Comparing methods with experiment: C33

hexagonal ReB2 (P63/mmc)
- calculated, PBE0: 1126 GPa
- calculated, PBE: 1020 GPa
- calculated, rVV10: 990 GPa
- calculated, LDA: 1097 GPa
- calculated, PBEsol: 1063 GPa
- expt.: 1023 GPa (hexagonal ReB2 type, 295 K, resonant ultrasound spectroscopy)

PbFCl-type BaBrF
- calculated, PBEsol: 55.06 GPa
- calculated, r2SCAN+rVV10: 58 GPa
- calculated, PET-OMAD-S (machine-learned potential): 51.3 GPa
- expt.: 55.4 GPa (sound velocities)

CeRu2Si2 (I4/mmm)
- calculated, optB88-vdW: 213 GPa
- calculated, BEEF-vdW: 212 GPa
- calculated, BLYP: 147 GPa
- calculated, LDA: 252 GPa
- calculated, rVV10: 212 GPa
- expt.: 121.5 GPa (tetragonal ThCr2Si2-type, 300 K, elastic constants reported in earlier work)

zhangpeishanite (BaClF)
- calculated, r2SCANh: 65.6 GPa
- calculated, PBEsol: 67.47 GPa
- calculated, PBE0: 61.4 GPa
- calculated, LDA: 77.1 GPa
- calculated, PBE: 57.79 GPa
- expt.: 65.6 GPa (sound velocities)